Formula  Space group  Method  Volume [Å³/atom]  observed
orthorhombic barium nickel silicide (BaNi2Si)  No. 59  MACE-MPA-0 (machine-learned potential)  20  -
tetragonal magnesium mercury manganese telluride (MgHg2MnTe4)  No. 115  HSE06  34  -
monoclinic indium monotelluride  No. 12  PET-MAD-S 1.6+D3(BJ) (machine-learned potential)  35  InTe (Fm-3m): volume = 29.22 Å³/atom (diffraction)
monoclinic chromium titanium telluride (CrTi2Te4)  No. 12  CHGNet 0.3.0 (machine-learned potential)  24  -
SrAu3Sn2  C2/m  PBEsol  22  -
ThPtAl  P-62m  PET-OMat-S (machine-learned potential)  22  -
rhombohedral Ba-Mg-Au compound BaMg2Au  No. 160  PBEsol  29  -
rhombohedral Co-Cu-Al compound Co2Cu3Al2  No. 160  SevenNet-l3i5 (machine-learned potential)  13  -
orthorhombic Cs2Ru4As3P  No. 38  SevenNet-0 (machine-learned potential)  25  -
monoclinic silicon monotelluride  No. 5  rVV10  31  -
rhombohedral BiSbTe3  No. 160  PET-OMat-S+D3(BJ) (machine-learned potential)  33  -
orthorhombic Pt-Cu-Zn compound PtCu5Zn6  No. 71  PBEsol  13  -
monoclinic niobium chromium carbide (Nb2Cr3C2)  No. 12  r2SCAN  11  -
tetragonal Mn-Fe-Al compound MnFe2Al3  No. 123  PBEsol  12  -
AsSe2  C2  HSE06+D3  28  -
monoclinic Y-Ir compound Y5Ir2  No. 15  PBEsol  25  -